| formula | symmetry | system | functional | remark | computed bandgap [eV] | experiment |
|---|---|---|---|---|---|---|
| open-framework Si (Si24) | - | (010) in-plane biaxial strain of +1% | GFN1-xTB (tight binding) | - | 0.45 | unstrained Si (Cmcm): band gap = 1.29 eV (powder, optical absorption edge) |
| A15 Nb3In | - | under 12 GPa | optB88-vdW | - | 0.00 | Nb3In (Pm-3n) at ambient pressure: band gap = 0 eV (a metal, no gap) |
| Cd-Co-Ni-Pb compound CdCoNiPb | #216 | - | DFT-HSE06 | - | 0.00 | - |
| Ti2SnN (titanium tin nitride) | #160 | - | DFT-HSE06 | - | 0.00 | - |
| HgZn3Se4 (mercury zinc selenide) | #215 | - | DD-r²SCANH+SOC | - | 1.67 | - |
| Pb2CdI6 (lead cadmium iodide) | #162 | under 6 GPa | HISS+SOC | - | 2.10 | - |
| Pb2Bi2STe4 | #160 | - | rVV10 | - | 0.39 | - |
| Al-Rh-Ga compound Al3RhGa2 | #71 | - | PBEsol+DMFT | - | 0.00 | - |
| Hf2P2TeSe | #44 | - | HISS+SOC | - | 0.00 | - |
| Hf2ScN (hafnium scandium nitride) | #194 | -2.4% strain applied along the [11-20] axis | DFT-PBEsol | - | 0.00 | - |
| alpha-PbO2-type GeO2 | - | (001) in-plane biaxial strain of +1.5% | DFT-HSE06 | - | 3.80 | unstrained GeO2 (amorphous): optical gap = 5.63 eV |
| Mg2ZnN2 (magnesium zinc nitride) | #139 | (100) in-plane biaxial strain of -2.4% | DFT-PBEsol | doubtful: the gap is so narrow that the bands may be crossed or inverted | 0.09 | - |
| Ge4Si3C | Pm | -2.4% biaxial strain in the (100) plane | DFT-HSE06 | - | 0.00 | - |
| SrPbCdO2ICl | #8 | fixed CaPbCdO2ICl cell | MS-B86bl | - | 3.13 | - |
| Al3As2Sb | #119 | (110) in-plane biaxial strain of +1.5% | PBEsol+D3(BJ) | - | 0.96 | - |
| BeHgS2 (beryllium mercury sulfide) | #115 | - | DFT-PBEsol | - | 1.10 | - |
| CaLa2Te3 (calcium lanthanum telluride) | #164 | strained +5.4% in shear between [0001] and [1-100] | DFT-HSE06 | - | 0.00 | - |
| NaMg2Cd2P3 (sodium magnesium cadmium phosphide) | #166 | - | DFT (LDA) | - | 0.65 | - |
| ScPtPdIn | F-43m | -3.6% biaxial strain in the (111) plane, other dimensions held | DFT-HSE06 | - | 0.00 | - |
| Au3AsTe4 | #121 | fixed Cu3AsTe4 cell | DFT-PBEsol | - | 0.00 | - |
| Ti3CuN2 (titanium copper nitride) | #194 | fixed Ti3ZnN2 cell | DFT (LDA) | - | 0.00 | - |
| CdGeN2 | #160 | fixed ZnGeN2 cell | rev-vdW-DF2 | - | 0.00 | - |
| Pb2HgSeS2 | C2/c | - | DFT-PBEsol | doubtful: the gap is so narrow that the bands may be crossed or inverted | 0.06 | - |
| Y-Zn-Ga compound YZnGa | #186 | under 8 GPa | MS2 | - | 0.00 | - |